| Compound | Symmetry | System | Theory | Remark | Result | measured |
|---|---|---|---|---|---|---|
| CsPbBr3 | Amm2 | - | DFT (r2SCAN) | - | calculated smallest direct gap 2.125 eV | - |
| MgGeTeO6 | P312 | - | HSE12s | - | calculated smallest direct gap 5.365 eV | - |
| In3AlP3As | P3m1 | biaxially strained by -2.25% in the (0001) plane, cell otherwise fixed | WC | - | calculated smallest direct gap 0.594 eV | - |
| MgZnO2 | Pmmn | - | BEEF-vdW | - | calculated smallest direct gap 2.742 eV | MgZnO2 (alloy, P63mc): band gap = 4.5 eV (film) |
| C28H20N2O2S2 | P21/c | under an applied pressure of 2 GPa | DD-r2SCANH | - | calculated smallest direct gap 2.586 eV | - |
| LuAsO3 | R3m | - | PBEsol0+SOC | - | calculated smallest direct gap 6.461 eV; Voigt–Reuss–Hill shear modulus 26.62 GPa; Young's modulus E in the Hill approximation 72.31 GPa; elastic stiffness c11 171.3 GPa; elastic stiffness c12 108.5 GPa; elastic stiffness c13 57.82 GPa | - |
| Ta3SBr7 | Cm | - | DFT (r2SCAN) | - | calculated smallest direct gap 0.877 eV | - |
| Pb2HgS2Cl2 | C2/m | biaxially strained by +3% in the (001) plane | hybrid DFT (HSE06) | - | calculated smallest direct gap 3.170 eV; strain-induced change in total energy 7.913 meV atom⁻¹; mean biaxial stress (tension positive) 1.260 GPa | - |
| BaCa2NP | P4/mmm | under an applied pressure of 3 GPa | HSE12s | - | calculated smallest direct gap 0.472 eV | - |
| BaCa3S4 | Cmmm | - | HSEsol | - | calculated smallest direct gap 3.115 eV | - |
| BaPbTi2O6 | Pmm2 | - | DFT (PBEsol) | - | calculated smallest direct gap 1.932 eV | - |
| SrPb3Zr2S4Te4 | Amm2 | cell parameters taken from Ba3SrZr2S4Te4 | hybrid DFT (HSE06) | doubtful: a control may not isolate what it is meant to, or may not be quite as described | calculated smallest direct gap 1.229 eV | - |
| Y5AgSe8 | I-4 | +1.12% shear strain between [001] and [100] | HSE12s | - | calculated smallest direct gap 2.596 eV; median ħω of optical transitions 5.294 eV | - |
| HgCd2S2Te | P3m1 | cell parameters taken from HgZn2S2Te | hybrid DFT (HSE06) | - | calculated smallest direct gap 0.155 eV | - |
| CuAuAl2Se4 | I-4 | under an applied pressure of 2 GPa | hybrid DFT (HSE06) | - | calculated smallest direct gap 1.891 eV | - |
| NaCaHfNbO6 | F-43m | - | DFT (LDA) | - | calculated smallest direct gap 2.488 eV | - |
| silicon(IV) sulfide | C2 | - | TM | - | calculated smallest direct gap 3.223 eV | - |
| defect chalcopyrite cadmium aluminum selenide | I-4 | biaxially strained by +1.6% in the (001) plane | DFT (r2SCAN) | - | calculated smallest direct gap 2.550 eV | unstrained CdAl2Se4 (I-4): band gap = 3.08 eV (13 K, optical energy gap) |
| Cs2SiS3 | C2/m | +1% uniaxial deformation along [100] | EV93 | - | calculated smallest direct gap 3.392 eV | - |
| Ge2Bi2S5 | P-3m1 | biaxially strained by +2.4% in the (0001) plane | r2SCAN+rVV10 | - | calculated smallest direct gap 0.761 eV | - |
| H6SeSBr2 | R3m | biaxially strained by +1% in the (0001) plane, cell otherwise fixed | sX-LDA | - | calculated smallest direct gap 5.073 eV | - |
| B3N2As | R32 | -1.5% biaxial strain in the (0001) plane | optB88-vdW | - | calculated smallest direct gap 1.680 eV | - |
| In2O3 | Cmcm | - | evGW0@r2SCAN | - | calculated smallest direct gap 1.715 eV | In2O3 (Ia-3): band gap = 2.61 eV |
| Cs3RhClF5 | Cm | - | DFT (PBEsol) | - | calculated smallest direct gap 1.976 eV | - |
| FeC4N6 | P42/mnm | - | DD-RSH-CAM | - | calculated smallest direct gap 5.593 eV | - |
| β-InSe | P63/mmc | +2% uniaxial strain along [0001] | HSE06+D3 | - | calculated smallest direct gap 1.410 eV | InSe (P63/mmc): band gap = 1.34 eV (as the energy of the lowest free exciton, at 17 K, by optical absorption, on a single crystal) |
| InGa7Te2Se6 | P3m1 | - | r2SCAN50 | - | calculated smallest direct gap 3.073 eV | - |
| C20H16Br2 | P-1 | - | HSE06+D3 | - | calculated smallest direct gap 4.335 eV | - |
| Ba2CaSn2O7 | I4/mmm | under an applied pressure of 10 GPa | hybrid DFT (HSE06) | - | calculated smallest direct gap 5.235 eV | - |
| ilmenite cadmium metastannate | - | - | M08-SO | - | calculated smallest direct gap 5.676 eV | band gap = 3.07 eV (ilmenite) |
| CH3Cl3Sn | Pnma | under an applied pressure of 3 GPa | HSE06+D3 | - | calculated smallest direct gap 5.103 eV | - |
| C3H20N4S10 | Fmm2 | under an applied pressure of 1.5 GPa | vdW-DF2 | - | calculated smallest direct gap 1.511 eV | - |